Simulation summary

monoclinic CdAl2Se2Te2 (C2, #5) (C2 atomic arrangement with 67% mixed pairs) was studied in DFT (PBEsol), where its theoretical VBM–CBM gap equals 1.52 eV.
cubic cesium magnesium fluoride (CsMgF3) (Pm-3m, #221) was studied in GW (G0W0 from PBE), where its theoretical smallest direct gap equals 10.50 eV.
orthorhombic MgZnO2 (Pmn21, #31) was studied in PBE0@PBE, where its theoretical VBM–CBM gap equals 4.29 eV. In the lab, Mg0.5Zn0.5O (alloy) shows a band gap of 4.5 eV (film).
tetragonal SiGe5 (I-4m2, #119) was studied in DFT (r2SCAN) (remark: without LO-TO splitting), where its highest optical phonon frequency at Γ equals 403 cm^-1.
monoclinic V2SeTe (C2/m, #12) was studied in MACE-MPA-0 (machine-learned potential), where its lowest optical phonon frequency at Γ (imaginary shown as negative) equals -47.84 cm^-1.
orthorhombic In4P2AsSb (Pmm2, #25) (+2.25% axial strain in the [010] direction) was studied in DFT (PBE), where its strain-induced change in total energy equals 2.827 meV per atom and its uniaxial tensile stress (negative in compression) equals 1.428 GPa.
CsCl-type TiCu was studied in vdW-DF-cx (remark: doubtful), where its D(E) averaged from about 0.2 eV below to about 0.2 eV above E_F equals 0.870 states/eV per atom and its spin polarization P close to the Fermi level equals -6.93 %.
Within DFT (PBE), tetragonal FeCo2CSn (P4/mmm, #123) (+1.5% biaxial (001) strain at constant perpendicular cell length) (remark: doubtful) is found to have a net magnetization of 0.54 μB per atom.
Within DFT (PBEsol), RhO2 (P42/mnm) is found to have a lattice parameter a of 4.476 angstrom, a lattice parameter c of 3.086 angstrom, a density ρ of 7.246 g/cm³, an average nearest-neighbor distance ⟨d_NN⟩ of 1.944 angstrom and a min. NN distance for Rh of 1.944 angstrom. In the lab, RhO2 (P42/mnm) shows a = 4.489, c = 3.09 Å (rutile) and a density of 7.2 g/cm³.
Within PBE+D3(BJ), monoclinic Mo4S3Se3Te2 (Pm, #6) (remark: doubtful) is found to have an electron effective mass m* of 0.54 m0.
rhombohedral tungsten disulfide (under biaxial strain of -2.4% in the (0001) plane) was studied in PBE+D3(BJ), where its theoretical smallest direct gap equals 2.275 eV. In experiments on unstrained WS2 (3R, R3m), the smallest direct gap is 2.06 eV (77 K, A exciton transition energy, exciton binding not added).
Within MS2, cubic Sn2Cu (Fm-3m, #225) (remark: doubtful) is found to have a D(E) averaged from about 0.2 eV below to about 0.2 eV above E_F of 0.440 states/eV per atom and a mean Fermi velocity ⟨v_F⟩ of 11.55 10⁵ m/s.
monoclinic Sc2InAl3Mg3O12 (Cm, #8) was studied in DFT (r2SCAN), where its electron effective mass m* equals 0.43 m0.
Within DFT (r2SCAN), marcasite-type OsP2 (Pnnm) (-1% uniaxial strain along [100]) (remark: without LO-TO splitting) is found to have a highest optical phonon frequency at Γ of 541 cm^-1.
Within HSE06+D3(BJ), orthorhombic MgCdHF3 (Cmcm, #63) (under biaxial strain of +1% in the (001) plane) is found to have a theoretical smallest direct gap of 6.303 eV.
trigonal EuMg2Bi2 (P-3m1, #164) (under biaxial strain of +0.8% in the (0001) plane) was studied in DFT (PBEsol), where its volume per atom equals 30.4 Å^3/atom. When unstrained EuMg2Bi2 (P-3m1) is measured, the volume is 30.90 Å³/atom (173 K, diffraction).
Within DFT (PBEsol), chalcopyrite magnesium silicon nitride is found to have a volume per atom of 10.6 Å^3/atom.
Within SCAN, klockmannite copper(II) selenide is found to have a D(E) averaged from about 0.4 eV below to about 0.4 eV above E_F of 0.321 states/eV per atom.
Within DFT (r2SCAN), α-cristobalite silica (P41212, #92) (under biaxial strain of +1.5% in the (001) plane) is found to have a lowest optical phonon frequency at Γ (imaginary shown as negative) of 43.70 cm^-1, an ε_∞ (isotropic average) of 2.159, a long-wavelength index of refraction (isotropic average) of 1.469 and a birefringence (n_e − n_o) of -0.006. Measurements on unstrained SiO2 (P41212) find an electronic permittivity of 2.2 (along c). Measurements on unstrained SiO2 (α-cristobalite, P41212) find a refractive index of 1.484 (at 589.2 nm) and a size of the birefringence of 0.003 (single crystal, average value for the natural mineral).
B-Ta2O5 (C2/c) (+2.25% biaxial strain in the (010) plane) was studied in optB88-vdW, where its directionally averaged hole effective mass (harmonic mean) equals 2.360 m0.
trigonal Hf2SSe3 (P3m1, #156) (under biaxial strain of -2% in the (0001) plane) was studied in PBE+D3(BJ), where its theoretical VBM–CBM gap equals 0.00 eV. When unstrained Hf2SSe3 (alloy, P-3m1) is measured, the band gap is 1.35 eV (300 K, optical absorption edge).
Within DFT (PBEsol), trigonal Pt6GeSi2 (P31m, #157) (under 6 GPa) is found to have a volume per atom of 14.3 Å^3/atom.
orthorhombic Ga3AlP2As2 (Amm2, #38) (+2.4% uniaxial deformation along [010], cell otherwise fixed) was studied in PET-OMat-S+D3(BJ) (machine-learned potential), where its strain-induced change in total energy equals 5.428 meV per atom and its uniaxial tensile stress (negative in compression) equals 3.239 GPa.
Pb3Sn2Se2Te3 (I4mm) was studied in DFT (r2SCAN) (remark: doubtful: it includes the strain energy of another functional's geometry), where its enthalpy of formation equals -0.45 eV per atom.